Cu2O2S2Sr2Zn (space group I4/mmm) by DFT-HSE06 → calculated largest E_g near the Fermi energy 2.296 eV, calculated E_LUMO − E_HOMO 2.296 eV; vs observed: band gap = 2.5 eV
corundum-type In2O3 (space group R-3c), Rh substituting for In, 1 in 12 by DFT-r2SCAN → calculated largest E_g near the Fermi energy 0.958 eV, calculated E_LUMO − E_HOMO 0.549 eV; vs observed: undoped In2O3 (corundum (α), R-3c): optical gap = 3.7 eV
Rb2MgCdF6 (space group P4/mmm) by vdW-DF-cx → calculated largest E_g near the Fermi energy 4.596 eV, calculated E_LUMO − E_HOMO 4.596 eV
α-copper(I) gallium oxide by DFT-HSE06 → calculated largest E_g near the Fermi energy 2.425 eV, calculated E_LUMO − E_HOMO 2.425 eV; vs observed: band gap = 2.55 eV (powder, optical absorption)
H2ILa (space group P-3m1), Y_La defect, doped with 12.5% yttrium by HSE06+D3 → calculated largest E_g near the Fermi energy 2.875 eV, calculated E_LUMO − E_HOMO 2.875 eV
cubic aluminium antimonide, Ni_Al defect, on 1 of 27 sublattice sites by DFT-HSE06 (remark: doubtful: the k-mesh, or the interpolation on it, may be too coarse) → calculated largest E_g near the Fermi energy 0.734 eV, total magnetic moment per cell 3 Bohr magnetons, largest local spin magnetic moment μ_spin 1.157 Bohr magnetons; vs observed: undoped AlSb (F-43m): band gap = 1.6 eV (300 K)
FeAl3 (space group P42/mnm), Os substituting for Fe, 1 in 8 by DFT-r2SCAN → calculated largest E_g near the Fermi energy 0.228 eV, calculated E_LUMO − E_HOMO 0.228 eV
triclinic CuWO4 (space group P-1) by optB88-vdW (remark: not the ground state) → calculated largest E_g near the Fermi energy 1.825 eV, calculated E_LUMO − E_HOMO 0.000 eV; vs observed: band gap = 2.3 eV
BiAt (space group C2/m) by HSE06+D3(BJ) → calculated largest E_g near the Fermi energy 0.750 eV, calculated E_LUMO − E_HOMO 0.750 eV
ScIn4GaN6 (scandium indium gallium nitride) (space group Cm), S_N defect (site 5 of 6), on 1 of 18 sublattice sites by DFT-HSE06 → calculated largest E_g near the Fermi energy 1.430 eV, calculated E_LUMO − E_HOMO 0.000 eV
RaSnF6 (radium tin fluoride) (space group R-3) by DFT-HSE06 → calculated largest E_g near the Fermi energy 7.614 eV, calculated E_LUMO − E_HOMO 7.614 eV
CaP2O4H4 (space group C2/c) by HSE06+D3(BJ) → calculated largest E_g near the Fermi energy 7.062 eV, calculated E_LUMO − E_HOMO 7.062 eV